Calculated properties

Q: What does PBE+D3(BJ) give for SnSr2SbP2 (P4mm)?
A: The cell volume per atom is 28.3 Å³ per atom.

Task: estimate the MACE-MPA-0 (machine-learned potential) result for Al2GaAsSb2 (Imm2).
Answer: cell volume per atom 27.7 Å³ per atom

Task: estimate the PET-OMAD-S (machine-learned potential) result for In2CO (P-6m2).
Answer: cell volume per atom 15.4 Å³ per atom

Experiment gives V3B4 (Immm) a volume of 8.62 Å³/atom (295 K, diffraction).
Task: estimate the PBEsol result for V3B4 (Immm).
Answer: cell volume per atom 8.4 Å³ per atom